At the SevenNet-0 (machine-learned potential) level, Cr5Al4Si (P4/mmm, no. 123) shows a bulk modulus of 187 GPa.
At the r2SCAN meta-GGA level, Zr6Al2GaC3 (C2/m, no. 12) shows a mean distance from Ga to its 12 nearest neighbours of 3.165 Å and a mean distance from Al to its 12 nearest neighbours of 3.169 Å.
According to DFT (PBEsol), AlB2 (aluminum diboride) (P6/mmm, no. 191) (uniaxial [11-20] strain of +2.4%, laterally clamped) has a density of states within about 0.2 eV of the Fermi level of 0.124 states/eV per atom, an energy relative to the unstrained cell of 8.464 meV/atom and a uniaxial stress, positive in tension of 12.79 GPa.
At the DFT (PBEsol) level, ZnAl4As4S (R3m, no. 160) (at the lattice parameters of ZnGa4As4S) shows a lowest optical phonon at the zone centre (negative if imaginary) of 49.26 cm⁻¹.
At the SCAN+rVV10 level, Cs2RbTlCl4 (I4/mmm, no. 139) (uniaxial [001] strain of +2%, laterally clamped) shows an energy relative to the unstrained cell of 1.647 meV/atom and a uniaxial stress, positive in tension of 0.796 GPa.
According to optB88-vdW, Ag2B2TeSe3 (C2, no. 5) (remark: doubtful: it includes the strain energy of another functional's geometry) has an energy of mixing from AgBSe2 and AgBTe2 in the I-42d structure of 4.662 meV/atom.
At the SCAN+rVV10 level, Au2ZnGeTe4 (I-4, no. 82) shows a volume of 29 Å³/atom.
According to r2SCAN meta-GGA, Y6Pd2LiAg3 (I4mm, no. 107) (remark: without LO-TO splitting) has a top optical phonon of 330 cm-1.
At the GAM level, SrRhAs (P6_3/mmc, no. 194) (remark: without LO-TO splitting) shows a top optical phonon of 196 cm-1.
According to DFT (PBEsol), Cs2ScInI4Br2 (P-1, no. 2) (remark: doubtful) has a mean electron mass of 2.33 m_e.
According to DFT-LDA, ScOBr (scandium oxybromide) (P4/nmm, no. 129) has a calculated band gap of 3.3 eV.
At the DFT-LDA level, Rb2LiIrI4Br2 (C2/m, no. 12) shows a mean electron mass of 0.91 m_e.
At the r²SCAN+D3(BJ) level, NbSe2H (R3m) shows a hole mass (harmonic mean over directions) of 1.082 m_e.
At the DFT-LDA level, CaIn2S3O (Cm, no. 8) shows a calculated smallest direct gap of 1.465 eV.
According to PBEsol+D3, Cu2Ag (P-3m1, no. 164) has a calculated band gap of 0.0 eV.
According to rVV10, BiBr3 (bismuth bromide) (C2/m, no. 12) ((001)-plane biaxial strain: +1%, cell clamped out of plane) (remark: without LO-TO splitting) has a top optical phonon of 156 cm-1.
According to TASK, RbCsZn2P2 (P-3m1, no. 164) has a mean electron mass of 0.44 m_e.
According to HSE06+D3, 1T-platinum disulfide (shear strain of +1.12% between the [1-100] and [0001] directions) (remark: without LO-TO splitting) has a top optical phonon of 352 cm-1. When PtS2 (P-3m1) is measured, the highest zone-centre phonon is 343 cm⁻¹ (film, Raman).
At the DFT-LDA level, CSi7 (P-4m2, no. 115) shows a density of states within about 0.2 eV of the Fermi level of 0.046 states/eV per atom.
At the r2SCAN meta-GGA level, LuScSe2 (R-3m, no. 166) shows a density of states within about 0.2 eV of the Fermi level of 0.555 states/eV per atom, a mean Fermi velocity of 6.206 10⁵ m/s, a Drude plasma energy (mean over directions) of 5.885 eV, a Drude plasma energy (in the basal plane) of 6.015 eV, a Drude plasma energy (along c) of 5.616 eV and a resistivity times mean free path, ρλ (mean over directions) of 10.69 10⁻¹⁶ Ω m².
At the r2SCAN meta-GGA level, CuAl2Si (P63/mmc) shows an energy of formation of 0.2 eV/atom.
According to HSE06 hybrid DFT, MoCu2Ni (P4/mmm, no. 123) (at the lattice parameters of MoRu2Ni) has a net moment of 1.0 μB/atom.
According to DFT (PBEsol), Hg2Mg2STe2Se (Amm2, no. 38) (at the lattice parameters of Cd2Mg2STe2Se) (remark: without LO-TO splitting) has a top optical phonon of 321 cm-1.
According to AM05, half-Heusler TaIrGe has a hole mass (harmonic mean over directions) of 0.647 m_e.